In the lab, Sn (Fd-3m) shows a Debye temperature of 210 K (gray, calorimetric, low-temperature limit). In the lab, Sn (I41/amd) shows a Vickers hardness of 5 kgf/mm², or 0.049 GPa (typical value), a longitudinal speed of sound of 3.32 km/s (polycrystal, 295 K) and a transverse speed of sound of 1600 m/s (polycrystal). In the lab, Sn (tetragonal, I41/amd) shows a Poisson's ratio of 0.33 (298 K). When alpha-Sn (space group Fd-3m) is calculated with DFT (r2SCAN), the Poisson's ratio (Hill) is 0.258, the Vickers hardness (empirical model) is 3.796 GPa, the polycrystalline longitudinal sound velocity is 3.718 km/s, the polycrystalline transverse sound velocity is 2.124 km/s and the Debye temperature (elastic) is 214.1 K. We ran DFT (PBEsol) on TaGe (space group Fm-3m) and found that its Poisson's ratio (Hill) is 0.326, its polycrystalline longitudinal sound velocity is 4.604 km/s, its polycrystalline transverse sound velocity is 2.342 km/s and its Debye temperature (elastic) is 300.2 K.